DFT results

With AM05, we obtain for titanium tin carbide MAX phase a bulk modulus of 149 GPa. When it is measured, the bulk modulus is 152 GPa (MAX phase). Calculations on hexagonal CrH (P63/mmc) with HSE06 hybrid DFT yield a bulk modulus of 96 GPa. Experiment gives CrH (P63/mmc) a bulk modulus of 248 GPa (298 K, DAC XRD compression). With PBEsol, Reuss's bound at 300 K, on the crystal relaxed again in that, we obtain for CaFeSi2O6 (C2/c) a bulk modulus of 106 GPa. When it is measured, the bulk modulus is 119 GPa (hedenbergite, K' assumed 4, DAC powder XRD). Calculations on orthorhombic caesium tetrachloromercurate (Cs2HgCl4) (No. 62) with r2SCAN, Reuss's bound, as under hydrostatic pressure yield a bulk modulus of 9 GPa. Calculations on smithsonite (ZnCO3) (R-3c) with r2SCAN, Reuss's bound at 300 K yield a bulk modulus of 122 GPa. When it is measured, the bulk modulus is 124 GPa. With B3LYP, we obtain for rutile nickel difluoride (No. 136) a bulk modulus of 113 GPa. Measurements on NiF2 (P42/mnm) find a bulk modulus of 119.7 GPa (single crystal, Voigt-Reuss-Hill average of measured single-crystal constants). With DFT (PBEsol), we obtain for galenobismutite (PbBi2S4) a bulk modulus of 52 GPa. Measurements on PbBi2S4 (Pnma) find a bulk modulus of 43.9 GPa (galenobismutite, single crystal, single-crystal X-ray diffraction). Calculations on C14 Laves phase TiCr2 with DFT (PBEsol) yield a bulk modulus of 214 GPa. Experimentally, it has a bulk modulus of 159 GPa (C14). Calculations on bromellite (beryllia) with PET-MAD, Reuss's bound at 300 K, on a structure that the potential relaxed and DFT didn't yield a bulk modulus of 203 GPa. Measurements on BeO (P63mc) find a bulk modulus of 214 GPa (ultrasonics). With r2SCAN+rVV10, we obtain for C15 ZrFe2 a bulk modulus of 138 GPa. Measurements on it find a bulk modulus of 129 GPa (polycrystal, sound velocities). With revPBE+D3, we obtain for rock-salt TaC (Fm-3m) a bulk modulus of 346 GPa. Experiment gives it a bulk modulus of 344 GPa (room-temperature experiment of Brown et al. 1966). Calculations on alpha-gallium orthoarsenate with r2SCAN0 yield a bulk modulus of 37 GPa. Calculations on gold (Au) with r2SCAN, Reuss's bound at 300 K yield a bulk modulus of 139 GPa. Experimentally, Au (Fm-3m) has a bulk modulus of 173.2 GPa (300 K). With r2SCAN+D4, under hydrostatic pressure, we obtain for GdFeO3 (Pnma) a bulk modulus of 193 GPa. Experiment gives GdFeO3 (Pnma) a bulk modulus of 182.9 GPa (orthorhombic perovskite, single crystal, high-pressure single-crystal X-ray diffraction). Calculations on hcp erbium metal with optB86b-vdW yield a bulk modulus of 47 GPa. In experiments on it, the bulk modulus is 44.913 GPa (hcp, adiabatic). Calculations on calcia (CaO) with r2SCAN+D4 yield a bulk modulus of 119 GPa. Experiment gives it a bulk modulus of 113 GPa. With PBEsol, Reuss's bound at 300 K, on the crystal relaxed again in that, we obtain for rocksalt lead sulphide a bulk modulus of 56 GPa. In experiments on it, the bulk modulus is 52 GPa. With r2SCAN0, we obtain for α-As2Te3 (C2/m) a bulk modulus of 17 GPa. Experiment gives it a bulk modulus of 24 GPa (powder, high-pressure X-ray diffraction). Calculations on titanium mononitride (TiN) with DFT (PBEsol) yield a bulk modulus of 302 GPa. Experimentally, it has a bulk modulus of 325 GPa (cubic). With vdW-DF-cx, Reuss's bound, as under hydrostatic pressure, we obtain for CsTi3Bi5 (P6/mmm) a bulk modulus of 24 GPa. Calculations on spinel germanium(IV) nitride with r2SCAN meta-GGA yield a bulk modulus of 243 GPa. Experiment gives it a bulk modulus of 295 GPa (powder, high-pressure equation of state). With AM05, we obtain for alpha-Mg3Bi2 (P-3m1) a bulk modulus of 39 GPa. When it is measured, the bulk modulus is 37 GPa (trigonal CaAl2Si2-type, 300 K, equation of state fit to powder XRD). Calculations on rutile magnesium difluoride with r2SCANh yield a bulk modulus of 107 GPa. When it is measured, the bulk modulus is 101.9 GPa (298 K, ultrasonic pulse superposition). Calculations on AgAuTe4 (P2/c) with BLYP yield a bulk modulus of 17 GPa. Experiment gives it a bulk modulus of 41.1 GPa (low-pressure monoclinic P2/c, single crystal, 300 K, high-pressure XRD). With PET-OMAD, Reuss's bound at 300 K, on a structure that the potential relaxed and DFT didn't, we obtain for zinc-blende AlAs (F-43m) a bulk modulus of 66 GPa. When it is measured, the bulk modulus is 77 GPa (zincblende). With r2SCAN meta-GGA, we obtain for rocksalt titanium monocarbide a bulk modulus of 264 GPa. When it is measured, the bulk modulus is 242 GPa (cubic, polycrystal, 293 K). Calculations on tetragonal LuLF with HSE06+D3 yield a bulk modulus of 94 GPa. As measured, LiLuF4 (I41/a) has a bulk modulus of 85 GPa (scheelite, 298 K, Birch-Murnaghan fit, synchrotron powder XRD). With vdW-DF2, we obtain for gallium(III) arsenide (GaAs) a bulk modulus of 45 GPa. In experiments on it, the bulk modulus is 75 GPa (cubic). Calculations on zinc(II) oxide (ZnO) with rVV10 yield a bulk modulus of 131 GPa. In the lab, ZnO (P63mc) shows a bulk modulus of 141.1 GPa (zincite, adiabatic). Calculations on cubanite (CuFe2S3) (No. 62) with r2SCAN0 yield a bulk modulus of 68 GPa. Measurements on it find a bulk modulus of 55.3 GPa (cubanite, single crystal, isothermal, pressure derivative assumed 4, static compression). Calculations on tetragonal barium tungsten oxide with r2SCAN+rVV10, under hydrostatic pressure yield a bulk modulus of 67 GPa. As measured, it has a bulk modulus of 52 GPa (scheelite, 300 K, powder x-ray diffraction under pressure). Calculations on fluorite thorium oxide with HSE06 hybrid DFT yield a bulk modulus of 204 GPa. As measured, it has a bulk modulus of 193 GPa (fluorite).